Formula; Space group; Case; experiment; Theory; Remark; Calculated band-gap energy [eV]
BP (boron phosphide); R-3m, no. 166; (11-20) facet, 8.1 Å film; bulk BP (F-43m): band gap = 2.0 eV (298 K); GGA-PBE; -; 0.3
Ga₂S₃ (gallium sesquisulfide); Imm2, no. 44; -; Ga2S3 (monoclinic, Cc): band gap = 3.05 eV (single crystal, 300 K, thermoreflectance); HSE06 hybrid DFT; -; 2.6
PbGe; P3m1, no. 156; (11-20) facet, 5.8 Å film; -; GGA-PBEsol; -; 0.0
In₃P₂Sb; Imm2, no. 44; -; -; PBE+D3; -; 0.0
thenardite (sodium sulphate); -; (001) facet, 12.3 Å film; -; HSE06@PBE; -; 6.6
güggenite (Cu₂MgO₃); -; (100) facet, 6.0 Å film; bulk Cu2MgO3 (Pmmn): band gap = 1.0 eV; DFT-LDA; -; 0.0
α-vanadium(V) oxide; -; (010) facet, 17.5 Å film; bulk V2O5 (Pmmn): band gap = 2.23 eV; HSE06 hybrid DFT; -; 2.4
CrSi₂ (chromium disilicide); I4/mmm, no. 139; (110) facet, 13.1 Å film; bulk CrSi2 (P6222): band gap = 0.35 eV; PW91; doubtful; 0.0
ordered Ge₀.₅Si₀.₅O₂; Cmmm, no. 65; (100) facet, 12.1 Å film; -; HSE06@PBE; -; 4.9
SnMgI₅Br; -; two-dimensional crystal; -; HSE06 hybrid DFT; -; 1.8
beta-tin(IV) nitride; -; (0001) facet, 3.4 Å film; bulk Sn3N4 (Fd-3m): band gap = 1.6 eV (powder, soft X-ray absorption and emission spectroscopy); HSE06 hybrid DFT; -; 2.3
Zr₂SnHfO₈; -; two-dimensional crystal; -; HSE06 hybrid DFT; -; 4.4